Formula, Space group, System, Method, Result, expt.
Mg3HgBe4F16, P-4, -, "a hybrid's calculation of manganese's light (HSE06 ΔSCF on r²SCAN+U's structure, scaled to measurement)", energy of Mn²⁺'s emission 2.54 eV, -
AlMgBO4, Pnma, N dopant on an O site, "r²SCAN, against HSE06's band edges", "defect's donor level, below the conduction-band bottom 6.76 eV; defect's acceptor level, above the valence-band top 2.96 eV; depth of N's deepest level 2.96 eV", -
CuAl2O4H, P2_1/m, "scheme: MBD-FI, parts: layers", HSE06+MBD-FI (on r²SCAN+D4's structures), exfoliation energy in HSE06+MBD-FI 106.7 meV/Å², -
TiAlInGeO6, C2, -, DFT-HSE06, calculated least direct gap 4.02 eV; calculated band gap with spin-orbit coupling 3.91 eV, -
SnO2, Pnma, -, DFT-r2SCAN, calculated band gap 2.21 eV, SnO2 (P42/mnm): band gap 3.5 eV (n-type electrode)
ReMo5Al4N12, Amm2, -, DFT-r2SCAN, bulk modulus 286 GPa, -
AlIn2As3, Cmc2_1, -, r²SCAN+rVV10, formation energy -0.44 eV/atom, -
Ni4ErP2(221) surface, P4_2/mnm, NSP calculation, DFT-r2SCAN, surface energy 1.70 J/m2, -
La4YON4, R-3m, (10-17) surface, r²SCAN+rVV10, work function 2.02 eV, -
CuNa2Sb, P6_3/mmc, -, rev-vdW-DF2, formation energy -0.25 eV/atom, -
TiPtO4, Cmmm, neutral vacancy on the O sublattice, DFT-r2SCAN, change of the net moment by a vacancy 0.00 μB, -
InPt(10-10) surface, P6_3/mmc, slab: large, RPBE, adsorption energy of H by RPBE -0.24 eV; adsorption energy of S by RPBE 0.13 eV; adsorption energy of H less that of S by RPBE -0.37 eV, -
Co7Ge2, Cmcm, -, DFT-r2SCAN, magnetic moment 1.18 μB/atom, -
Pd5Se4, P2_1/c, -, DFT-r2SCAN, formation energy -0.32 eV/atom, -
Ta3Re3O, Fd-3m, -, DFT-r2SCAN, bulk modulus 294 GPa, -
AlBaC, R-3m, -, r²SCAN+rVV10, formation energy -0.13 eV/atom, -
SrCu9Al4, R-3m, -, DFT-r2SCAN, bulk modulus 99 GPa, -
ordered MoTe1.5S0.5, P-6m2, -, r²SCAN+rVV10, formation energy -0.41 eV/atom, -
TcVSi4, P6_422, interstitial H, DFT-r2SCAN, binding energy of one added H atom -2.09 eV; volume that one added H atom takes up 4.5 Å³; change of the cell's net moment with one H atom added 0.73 μB, -
CaYBO6C, P2/c, site: Ca, "an estimate of Ce³⁺'s light (PBEsol ΔSCF and a learned potential's force constants, scaled to measurement)", estimated energy of Ce³⁺'s 5d-4f emission 3.24 eV, -
NiCo7, P-6m2, -, DFT-r2SCAN, shear modulus 96 GPa; Young's modulus 253 GPa, -
BaLiSb, P6_3/mmc, -, r²SCAN+rVV10, magnetic moment 0.00 μB/atom, -
AlScLa2O6, P2_1/c, -, TASK, calculated excess of the least direct gap over the band gap in TASK 0.03 eV, -
MnLi31O8SCl15, P4mm, -, DFT-r2SCAN, density 2.14 g/cm³; energy above competing phases 38 meV/atom; cohesive energy 3.70 eV/atom, -